Computed values

crystal, space group, case, functional, remark, result, measured
wurtzite ZnO, -, "+1% uniaxial strain along [1-100], other dimensions held", HISS, -, calculated minimum direct band gap 3.443 eV; strain energy per atom 0.839 meV atom⁻¹; applied uniaxial stress (σ > 0 for tension) 2.292 GPa, "unstrained ZnO (wurtzite, P63mc): band gap = 3.37 eV"
rhombohedral CdGa4Sb4Te, R3m, on the lattice of CdGa4Sb4Se, BLYP+D3, doubtful: the gap is so narrow that the bands may be crossed or inverted, calculated minimum direct band gap 0.055 eV, "unstrained CdGa4Sb4Te (alloy, F-43m): band gap = 0.8 eV (300 K, handbook value)"
two-layer pseudowollastonite (CaSiO3), C2/c, +1.2% uniaxial strain along [001], hybrid DFT (HSE06), -, calculated minimum direct band gap 6.571 eV, -
famatinite (Cu3SbS4), -, +2% uniaxial strain along [100], hybrid DFT (HSE06), doubtful, calculated minimum direct band gap 0.792 eV, "unstrained Cu3SbS4 (famatinite, I-42m): band gap = 0.74 eV (298 K)"
trigonal Hf2TiSiC4, P3m1, at 2 GPa, hybrid DFT (HSE06), -, calculated minimum direct band gap 1.802 eV, -
trigonal AlSiCN, P3m1, +2.4% biaxial strain in the (0001) plane, vdW-DF-cx, -, calculated minimum direct band gap 3.896 eV, -
LiScPtSi, F-43m, -, DFT-PBEsol, -, calculated minimum direct band gap 1.675 eV, -
orthorhombic Ba3Sn2O7, Cmmm, "+2% biaxial strain in the (001) plane, other dimensions held", DD-RSH-CAM, -, calculated minimum direct band gap 4.773 eV, -
rhombohedral InGa4PAs4, R3m, at 3 GPa, DD-r2SCANH, -, calculated minimum direct band gap 1.187 eV, -
orthorhombic Y2S2Te, Immm, -, hybrid DFT (HSE06), -, calculated minimum direct band gap 2.899 eV, -
monoclinic Ga5P3As2, Cm, at 3 GPa, optB88-vdW, -, calculated minimum direct band gap 1.388 eV, "GaP0.6As0.4 (alloy, F-43m): smallest direct gap = 2.16 eV (polycrystal, 1e+17 carriers per cm³, 300 K, electroreflectance)"
cubic Ca3PbF8, Pm-3m, +1.6% biaxial strain in the (001) plane, hybrid DFT (HSE06), -, calculated minimum direct band gap 6.961 eV, -
rhombohedral BaSnS3, R-3c, -, LDA (VWN), -, calculated minimum direct band gap 0.362 eV, -
hexagonal Al5C3N, P63mc, -1.5% biaxial strain in the (10-10) plane, GW (G₀W₀@PBEsol), -, calculated minimum direct band gap 2.342 eV, -
monoclinic MgIn2Cl4, C2/m, -, DFT (r2SCAN), -, calculated minimum direct band gap 2.876 eV, -
kesterite Ag2ZnSiS4, -, -0.8% uniaxial strain along [110], SCAN+rVV10, -, calculated minimum direct band gap 2.148 eV, "unstrained Ag2ZnSiS4 (Pc): optical gap = 3.28 eV (at an unstated temperature, by diffuse reflectance spectroscopy)"